BaYIn2 (P4/mmm, #123), Sr dopant on a Ba site, 1/8 substitution by r2SCAN meta-GGA -> a 3.977 Å, unit-cell parameter c 8.035 Å, average of the 14 shortest interatomic distances from the doping site 3.795 Å, per-atom volume change ΔV/V_0 -0.789 %
Ba2UCoO6 (Fm-3m, #225) by DFT (PBEsol) -> a 8.269 Å; vs measured: a = 8.374 Å (experimental value quoted from Galasso)
SnSi3C2Ge2 (P3m1, #156), Bi dopant on a Si site (next to 3 C and 1 Ge), 1/12 substitution by r2SCAN meta-GGA -> a 3.676 Å, unit-cell parameter c 12.06 Å, average of the 4 shortest interatomic distances from the doping site 2.564 Å, per-atom volume change ΔV/V_0 3.829 %
Sr5Cu3 (Fmmm) by r2SCAN meta-GGA -> a 11.51 Å, unit cell dimension b 11.52 Å, unit-cell parameter c 15.93 Å
BeCdSe2 (I-42d, #122) by HSE06 hybrid DFT -> a 5.723 Å, unit-cell parameter c 10.81 Å, density 5.242 g/cm³, average nearest-neighbour interatomic distance 2.349 Å, shortest nearest-neighbor distance 2.249 Å
In2AlN3 (Cm, #8), Si dopant on an Al site (site 1 of 2), x_Si = 25% by r2SCAN meta-GGA -> a 12.33 Å, unit cell dimension b 3.364 Å, unit-cell parameter c 8.221 Å, average of the 4 shortest interatomic distances from the doping site 1.824 Å, per-atom volume change ΔV/V_0 -0.174 %
W2TiMoTe8 (P3m1, #156) by r2SCAN+rVV10 -> a 3.585 Å, unit-cell parameter c 28.24 Å
Nb3Se4 (P63/m, #176) by r2SCAN meta-GGA -> a 10.13 Å, unit-cell parameter c 3.473 Å; vs measured: a = 10.012, c = 3.471 Å (Nb3Te4 type)
CaWO4 (C2/c, #15), Re dopant on a W site, 1/4 substitution by HSE06 hybrid DFT -> a 5.258 Å, unit-cell parameter c 11.44 Å, average of the 4 shortest interatomic distances from the doping site 1.778 Å, per-atom volume change ΔV/V_0 0.132 %
Mg2ZnO3 (P2/m, #10) by DFT (PBEsol) -> a 5.181 Å, unit cell dimension b 2.996 Å, unit-cell parameter c 7.327 Å, density 4.731 g/cm³, average nearest-neighbour interatomic distance 2.103 Å, interaxial angle β in the conventional cell 90.04 °
Ni5Si2 (P2/m, #10), Pt dopant on a Ni site (11-fold site), 1/20 substitution by r2SCAN meta-GGA -> a 5.703 Å, unit cell dimension b 4.880 Å, unit-cell parameter c 6.270 Å, average of the 11 shortest interatomic distances from the doping site 2.594 Å, per-atom volume change ΔV/V_0 1.822 %
Fe3Rh4Cu (P4/mmm, #123), Ni dopant on a Cu site, 1/4 substitution by DFT (PBEsol) -> a 4.180 Å, unit-cell parameter c 5.883 Å, average of the 8 shortest interatomic distances from the doping site 2.559 Å, per-atom volume change ΔV/V_0 -0.308 %